When La1 Na1 S6 Ti2 (space group Amm2, No. 38) is calculated with rSCAN, the formation energy is -1.61 eV/atom.
When lithium orthotitanate (space group Cmcm, No. 63) is calculated with SevenNet-0 (machine-learned potential), the volume is 10.3 Å³/atom.
We ran WC on α-SnO (space group P4/nmm) (+2.4% biaxial strain in the (001) plane) and found that its calculated band gap is 0.28 eV. When unstrained SnO (P4/nmm) is measured, the band gap is 0.7 eV.
When Zn2SeTe (space group P3m1) (+2% biaxial strain in the (10-10) plane) is calculated with GGA-PBE, the calculated smallest direct gap is 0.258 eV. As measured, unstrained ZnSe0.5Te0.5 (alloy, F-43m) has a band gap of 2.3 eV.
We ran PBE+U on O15 Pb5 Sn1 V4 (space group Cm, No. 8) and found that its magnetic moment is 0.00 μB/atom.
We ran GGA-PBEsol on Al2 Pt1 Ti1 (space group Fm$\bar{3}$m, No. 225) (remark: without LO-TO splitting) and found that its highest zone-center phonon is 327 cm-1.
When Co1 Fe1 Ni2 (space group I$\bar{4}$m2, No. 119) is calculated with AM05, the magnetic moment is 1.39 μB/atom.
We ran rev-vdW-DF2 on C1 Ge3 (space group R3m, No. 160) and found that its bulk modulus is 80 GPa.
We ran PBE+U on La2Zn2CrO7 (space group P-421m) and found that its magnetic moment is 0.17 μB/atom.
When Ba1 Cs2 I6 Sn1 (space group P4/m, No. 83) (+0.5% biaxial strain in the (001) plane) is calculated with HSE06@PBE, the calculated smallest direct gap is 2.203 eV.
When ordered In$_{0.25}$Al$_{0.75}$As (space group R3m, No. 160) is calculated with GFN1-xTB (tight binding), the volume is 22.7 Å³/atom.
When wurtzite ZnSe (space group P63mc) is calculated with PBEsol+D3, the lowest optical phonon at the zone centre (negative if imaginary) is 43.92 cm⁻¹.